Computed values

Ta₁₆GeC₈As₇ in P6̄m2 by DFT-r2SCAN => formation energy -0.7 eV/atom
alpha-gallium mononitride, zinc substituting for gallium (Zn_Ga) by the study of a defect (r²SCAN, against HSE06's band edges, with one trapped carrier's self-interaction removed) => defect's formation energy in mid-gap, under the growth that favours it 1.57 eV
Sr3(BO3)P in P63/mmc by DFT-HSE06 => theoretical band gap 2.9 eV
Ca₂ZnN₂ in I4/mmm by DFT-HSE06 => theoretical band gap 1.6 eV [observed: band gap 1.6 eV (crystalline Ca2ZnN2, powder)]
ScHf₃N₄ in Pm3̄m, isolated B solute atom by DFT-r2SCAN => heat of solution of B on N's site -1.54 eV, heat of solution of B on N's site at saturation -0.03 eV, change of volume by one atom of B on N's site 5.1 Å³
sodium tellurate(VI) (Na₂TeO₄) in Pbcn, neutral missing oxygen atom (v_O), in the oxygen-rich limit by r²SCAN+rVV10 => formation energy 2.4 eV
Na₂₄Er₇ScBr₄₈ in P1̄ by r²SCAN+rVV10 => shear modulus 11 GPa, Young's modulus 28 GPa
Hg3Zn2TeSe4 in Imm2 by r²SCAN+rVV10 => density 7.22 g/cm³, energy above competing phases 40 meV/atom, cohesive energy 2.32 eV/atom
Sr2Sc2O5 in Pbam by r²SCAN, averaged at 300 K, over all directions => mean hole mass 3.66 mₑ
K6Ti2O7 in P21/c, (011) surface by DFT-r2SCAN => surface energy 0.4 J/m2
Ca₂Ag₁₂Ga₅ in R3̄m, (112̄0) surface by DFT-r2SCAN => surface energy 0.8 J/m2
KBiO₂ in C2/c by HSEsol => magnetic moment 0.0 μB/atom
FePd₂Cu in P4/mmm by DFT-r2SCAN => largest atomic moment 3.35 μB, magnetisation 0.81 T, size of the spin polarisation at Fermi level 56 %, lead of parallel spins over the best other order 6 meV per magnetic atom
Co2AlSi2 in P-3m1 by DFT (LDA) => bulk modulus 204 GPa
strontium thioindate (SrIn₂S₄) in Pnma, (110) surface by r²SCAN+rVV10 => surface energy 0.8 J/m2
RaFe₂(PO₄)₂ in P2₁/c by r²SCAN+U => theoretical least direct gap 3.18 eV